| Crystal | Symmetry | System | Method | Remark | Theoretical energy gap [eV] | observed |
|---|---|---|---|---|---|---|
| CoNiO$_4$ | P2/m | sheet, thickness of 3 layers | PBE+D3(BJ) | - | 0.00 | - |
| cubic aluminum antimonide(110) surface | - | 19.8 Å thin film | PW91 | - | 0.70 | bulk AlSb (F-43m): band gap 1.58 eV (indirect) |
| orthorhombic NaH$_2$N | - | - | PBEsol | - | 1.85 | - |
| Sr$_3$InN$_3$ | P6$_3$/m | - | r2SCAN | - | 0.69 | - |
| HfZrVSe$_6$ | P3m1 | sheet, 1 ML | PBE+D3(BJ) | - | 0.00 | - |
| zinc-blende CdSe | F-43m | (110) surface, 8.8 Å film | HSE06@PBE | - | 2.06 | bulk CdSe (sphalerite, F-43m): band gap 1.7 eV (300 K, direct) |
| B1 scandium mononitride(001) surface | - | 13.5 Å thin film | rev-vdW-DF2 | - | 0.00 | bulk ScN (rock salt, Fm-3m): band gap 1.2 eV (ARPES) |
| PtSi2C2Sn | Imm2 | - | PBE | - | 0.00 | - |
| wurtzite SiGe(11$\bar{2}$0) surface | P6$_3$mc | hydrogen-terminated film, 5.9 Å thick | HSE06@PBE | - | 2.83 | Si0.5Ge0.5 (alloy, amorphous): optical gap 1.45 eV (film, hydrogenated a-Si,Ge:H, about 50 at.% Ge, glow discharge, Tauc plot) |
| AgSn$_2$(111) surface | Fm$\bar{3}$m | 15.7 Å thin film | optB86b-vdW | - | 0.00 | - |
| InGaAlAs3 | Imm2 | (100) surface, 6.2 Å film | HSE06@PBE | - | 0.73 | - |
| PZT 50/50 | P4mm | - | HSE06 | - | 3.52 | - |
| AgCoAl(110) surface | I4mm | 12.2 Å thin film | r2SCAN | - | 0.00 | - |
| InGaO3 | R32 | - | GW (G₀W₀@PBEsol) | - | 3.04 | InGaO3 (β-Ga2O3 type, C2/m): band gap 3.3 eV (approximate) |
| Cd$_5$S$_2$Se$_2$Te(100) surface | I$\bar{4}$m2 | 6.5 Å thin film | HSEsol | - | 1.99 | - |
| Ti$_2$Se$_3$Te | P3m1 | - | LDA (VWN) | - | 0.00 | - |
| CdI2-type magnesium iodide | - | sheet, thickness of 2 layers | HSE06@PBE | - | 4.57 | - |
| beta-silicon nitride(0001) surface | - | 4.4 Å thin film | HSE06@PBE | - | 2.66 | bulk Si3N4 (amorphous): band gap 5.0 eV (298 K) |
| half-Heusler ScAuSn | F-43m | (110) surface, 11.3 Å film | PBE | - | 0.00 | - |
| La$_2$GaAlO$_6$(11$\bar{2}$0) surface | R$\bar{3}$ | 5.4 Å thin film | LDA | - | 3.28 | - |
| Mg$_2$STe | P3m1 | - | HSE06 | - | 2.46 | - |
| spinel sodium molybdate | - | - | WC | - | 4.43 | optical gap 4.57 eV (absorption edge from [F(R)hv]^2 plot, UV-Vis diffuse reflectance) |
| 2H-silicon carbide(10$\bar{1}$0) surface | P6$_3$mc | hydrogen-terminated film, 8.0 Å thick | PBE | - | 2.98 | bulk SiC (P63mc): band gap 3.33 eV (optical) |
| Si$_2$SnGe | Pm | - | PBE | doubtful: the gap is so narrow that the bands may be crossed or inverted | 0.07 | - |
| NaLiSe | F-43m | - | HSE06 | - | 3.44 | - |
| Al$_4$P$_3$As | R3m | - | HSE06 | - | 2.00 | - |
| Ge$_3$Si(11$\bar{2}$0) surface | R3m | hydrogen-terminated film, 7.9 Å thick | r2SCAN | - | 1.43 | - |
| SiO2 | - | (100) film, about 8 Å thick, with S for the outermost O | HSE06 | - | 5.84 | - |
| BaSrS$_3$ | I4$_1$md | - | GW (G₀W₀@PBEsol) | - | 2.88 | - |
| B2 ScAl | - | - | r2SCAN | - | 0.00 | - |
| CdSnS3 | R-3 | (11-20) surface, 13.2 Å film | PBEsol | - | 0.80 | - |
| orthorhombic silver(I) selenide(100) surface | - | 9.0 Å thin film | HSEsol | - | 1.66 | bulk Ag2Se (P212121): band gap 0.07 eV (approximate) |